First-principles data

Cd4I3P2 [Pbca]
functional: HSEsol
formation energy: -0.42 eV per atom

orthorhombic palladium diselenide
functional: r²SCANh
formation energy: -0.37 eV per atom

YAuGe [P63mc]
functional: SCAN
formation energy: -1.09 eV per atom

stannite CZGSe
functional: r²SCAN
formation energy: -0.43 eV per atom

BeBr2 [Ibam]
functional: rev-vdW-DF2
formation energy: -1.03 eV per atom
experiment: formation enthalpy -88.4 kcal/mol (298 K)

hexagonal lanthanum oxysulfide
functional: BLYP
formation energy: -3.29 eV per atom
experiment: formation enthalpy -3.573 eV/atom (powder, average of compiled experimental values)

PrPt [Pnma]
functional: HSE06+D3
formation energy: -1.18 eV per atom
experiment: PrPt (Cmcm): formation enthalpy -1.072 eV/atom (298 K, high temperature calorimetry)

BaTm2CuO5 [Pnma]
functional: RPBE
formation energy: -2.55 eV per atom

demicheleite-(Cl) (bismuth sulfide chloride) [Pnma]
functional: vdW-DF-cx
formation energy: -0.76 eV per atom
experiment: formation enthalpy -208 kJ/mol, or -0.717 eV per atom (give or take 0.023, at 298 K, from decomposition pressures)

B6LaNi12 [Cmc21]
functional: DFT-LDA
formation energy: -0.46 eV per atom

K3B6O10Br [R3m]
functional: vdW-DF-cx
formation energy: -2.43 eV per atom

CuAl2-type dimanganese boride, on the r2SCAN structure
functional: RPA
remark: from α-Mn
formation energy: -0.29 eV per atom
experiment: formation enthalpy -91.6 kJ/mol (tetragonal, 298 K)